DFT results

In experiments on ZnCr2S4 (Fd-3m), the bulk modulus is 96 GPa (300 K, synchrotron powder XRD in a diamond anvil cell with helium). spinel ZnCr2S4 (space group Fd-3m) was studied in AM05, where its bulk modulus equals 93 GPa.
In experiments on Lu2O3 (Ia-3), the bulk modulus is 139.74 GPa (Mn2O3 type, polycrystal, 293 K, adiabatic, 96% dense, resonance). Within DFT-PBEsol, bixbyite Lu2O3 is found to have a bulk modulus of 161 GPa.
In experiments on TiNiSn (F-43m), the bulk modulus is 124.9 GPa. Within B3LYP, half-Heusler TiNiSn is found to have a bulk modulus of 127 GPa.
In experiments on Ca(OH)2 (P-3m1), the bulk modulus is 31.6 GPa (single crystal, Brillouin scattering). portlandite Ca(OH)2 was studied in vdW-DF-cx, where its bulk modulus equals 38 GPa.
In experiments on BiCuOSe (P4/nmm), the bulk modulus is 83 GPa (powder, synchrotron XRD in diamond anvil cell). BiCuOSe (space group P4/nmm) was studied in revPBE, where its bulk modulus equals 69 GPa.
As measured, HfN (Fm-3m) has a bulk modulus of 260 GPa. Within rVV10, rock-salt HfN (space group Fm-3m) is found to have a bulk modulus of 263 GPa.
In the lab, NaBr (Fm-3m) shows a bulk modulus of 19.9 GPa (rocksalt, 293 K). Within DFT-HSE06, B1 NaBr is found to have a bulk modulus of 20 GPa.
In experiments on Mg1.75SiH0.5O4 (alloy, hydrous wadsleyite, Imma), the bulk modulus is 153 GPa (single crystal, 298 K, K0' fixed at 4, X-ray diffraction). Within DFT-PBE, Mg7Si4O14(OH)2 (space group C2, #5) is found to have a bulk modulus of 129 GPa.
Experiment gives HfB2 (P6/mmm) a bulk modulus of 282 GPa (powder, radial X-ray diffraction under pressure). AlB2-type HfB2 (space group P6/mmm) was studied in HSEsol, where its bulk modulus equals 270 GPa.
In the lab, YbAs (Fm-3m) shows a bulk modulus of 85 GPa (295 K, synchrotron powder X-ray diffraction under pressure). Within BLYP, NaCl-type YbAs is found to have a bulk modulus of 51 GPa.
In the lab, Li2IrO3 (C2/m) shows a bulk modulus of 106 GPa (single crystal, synchrotron single-crystal XRD to 3.8 GPa). Within revPBE, honeycomb Li2IrO3 is found to have a bulk modulus of 111 GPa.
In the lab, EuS (Fm-3m) shows a bulk modulus of 61 GPa (high-pressure compression). rock-salt EuS (space group Fm-3m) was studied in DFT (LDA), where its bulk modulus equals 68 GPa.
In experiments on IrAs3 (Im-3), the bulk modulus is 150 GPa (skutterudite). Within DFT (LDA), IrAs3 (space group Im-3, #204) is found to have a bulk modulus of 151 GPa.
Experiment gives Be4Si2O7(OH)2 (Cmc21) a bulk modulus of 70 GPa (bertrandite, single crystal, isothermal, static compression). Within RPA, bertrandite Be4Si2O7(OH)2 (structure from r2SCAN relaxation) (remark: Reuss's bound; only a stand-in for this quantity) is found to have a bulk modulus of 80 GPa.
Experiment gives SmAlO3 (Pnma) a bulk modulus of 198 GPa (orthorhombic perovskite, Brillouin scattering). SmAlO3 (space group Pnma, #62) was studied in AM05, where its bulk modulus equals 190 GPa.
In experiments on NiSO4·H2O (C2/c), the bulk modulus is 60 GPa (monoclinic kieserite type (alpha), high-pressure crystallography). dwornikite (NiSO4·H2O) was studied in PBE+D3 (remark: D3 may have made this false), where its bulk modulus equals 66 GPa.
When EuTiO3 (Pm-3m) is measured, the bulk modulus is 180.9 GPa (cubic perovskite, powder, 300 K, high-pressure x-ray diffraction). perovskite EuTiO3 (space group Pm-3m, #221) was studied in RPBE, where its bulk modulus equals 162 GPa.
Experimentally, EuO (Fm-3m) has a bulk modulus of 110 GPa. rock-salt EuO was studied in BLYP, where its bulk modulus equals 88 GPa.
Experimentally, ZnGa2O4 (Fd-3m) has a bulk modulus of 233 GPa (spinel). Within DFT-PBEsol, spinel ZnGa2O4 is found to have a bulk modulus of 187 GPa.
Within DFT-r2SCAN, LuMnO3 (space group P63cm) is found to have a bulk modulus of 177 GPa.
Experiment gives InVO4 (Cmcm) a bulk modulus of 69 GPa (CrVO4-type). Within MS2, InVO4 (space group Cmcm) is found to have a bulk modulus of 84 GPa.
When Ni3Al (Pm-3m) is measured, the bulk modulus is 170 GPa. L12 Ni3Al was studied in HSEsol, where its bulk modulus equals 199 GPa.
In experiments on KCoF3 (Pm-3m), the bulk modulus is 75.19 GPa (perovskite, 298 K, isothermal, ultrasonic pulse). cubic KCoF3 was studied in PBE+U, where its bulk modulus equals 69 GPa.
Experimentally, CuBr (F-43m) has a bulk modulus of 36.6 GPa (powder, high-pressure neutron diffraction). Within optB88-vdW, gamma-CuBr is found to have a bulk modulus of 46 GPa.